compound & space group & case & method & remark & result & experiment \\
\hline
ZnBi2O4 & C2/m & - & PBEsol & - & hole effective mass (harmonic mean over directions) 1.107 m₀ & - \\
ScAl4B3N8 & P3m1 & - & r²SCAN+D3(BJ) & - & density 3.854 g/cm3; nearest-neighbor distance averaged over all atoms 1.851 Å; a-axis lattice constant 2.726 Å; unit cell dimension c 19.91 Å; average nearest-neighbor distance at the 3-coordinate Sc site 2.111 Å & - \\
GeSc4Se7 & P-3m1 & - & TASK & - & average electron effective mass 1.03 m₀ & - \\
PtPd5As & P4/mmm & - & MACE-MPA-0 (machine-learned potential) & - & volume 16.0 Å³ per atom & - \\
Sn7Ge4Si & P3m1 & - & r2SCAN & - & a-axis lattice constant 4.372 Å; unit cell dimension c 21.51 Å; density 5.360 g/cm3; nearest-neighbor distance averaged over all atoms 2.660 Å & - \\
Am4AsP3 & Pm-3m & - & r2SCAN & - & magnetic moment per atom 3.00 μB/atom & - \\
alpha-zinc phosphide & - & +1.2% [001] uniaxial strain & PBEsol & - & strain-induced change in total energy 0.562 meV atom⁻¹; axial stress under uniaxial loading (tensile positive) 1.070 GPa & - \\
C4H6Cl10Si4 & P-1 & - & LDA & - & hole effective mass (harmonic mean over directions) 1.912 m₀ & - \\
In4N2PSb & Amm2 & - & TM & doubtful: it includes the strain energy of another functional's geometry & ΔEf 0.20 eV/atom & - \\
YCuP2Te6 & P-31c & - & r²SCAN+D3(BJ) & - & hole effective mass (harmonic mean over directions) 0.833 m₀ & - \\
alpha-PbO2-type magnesium hydride & - & - & HSE06+BSE & - & n at 589 nm including e–h interaction 2.195 & MgH2 (alpha, rutile type, P42/mnm): refractive index = 1.96 (at 589.3 nm, along c, optical measurement) \\
C3H3FN2O3 & P21/m & - & HSE06+D3(BJ) & - & calculated smallest direct gap 4.717 eV & - \\
TiS & P63/mmc & - & LDA & - & volume 14.0 Å³ per atom & volume = 15.18 Å³/atom (diffraction) \\
Pd6AuCu2Sn3 & Pmmm & -2.25% biaxial strain in the (010) plane & r²SCAN+SOC & - & near-Fermi-level density of states (DOS, window half-width ≈ 0.4 eV) 0.434 states/eV per atom & - \\
C6HI2N3O6 & C2 & - & HSE06+D3(BJ) & - & calculated smallest direct gap 2.779 eV & - \\
Y2Co2CSn2 & C2/m & - & PBEsol & - & a-axis lattice constant 11.21 Å; length of lattice vector b 3.994 Å; unit cell dimension c 7.109 Å; density 7.178 g/cm3; nearest-neighbor distance averaged over all atoms 2.199 Å; interaxial angle β in the conventional cell 127.6 deg & - \\
Cd4Pb3S6Se & R3m & - & r2SCAN & - & calculated smallest direct gap 1.456 eV & - \\
CdZn3S3Se & Amm2 & - & Stillinger-Weber (force field) & - & volume 21.8 Å³ per atom & - \\
Ta2VSnSe8 & P3m1 & - & r2SCAN & - & calculated E_gap 0.00 eV & - \\
BeZnTe2 & I-42d & - & HSE06 & - & a-axis lattice constant 5.903 Å; unit cell dimension c 11.67 Å; density 5.383 g/cm3; nearest-neighbor distance averaged over all atoms 2.501 Å & - \\
molybdenum disilicide & P4/mmm & - & MVS & - & near-Fermi-level density of states (DOS, window half-width ≈ 0.2 eV) 0.540 states/eV per atom; mean carrier speed at the Fermi energy 3.271 10⁵ m/s & - \\
Ca8Te3SeCl8 & C2/m & - & PBEsol & - & ΔEf -1.96 eV/atom & - \\
Sc5Ni & C2/m & under an applied pressure of 4 GPa & r2SCAN & - & near-Fermi-level density of states (DOS, window half-width ≈ 0.2 eV) 1.186 states/eV per atom & - \\
silicon carbide & Pnnm & - & r2SCAN & - & density 3.075 g/cm3; nearest-neighbor distance averaged over all atoms 1.753 Å; a-axis lattice constant 4.432 Å; length of lattice vector b 6.329 Å; unit cell dimension c 3.088 Å; average nearest-neighbor distance at the 4-coordinate C site 1.831 Å & SiC (α (6H), P63mc): density = 3.2 g/cm³ \\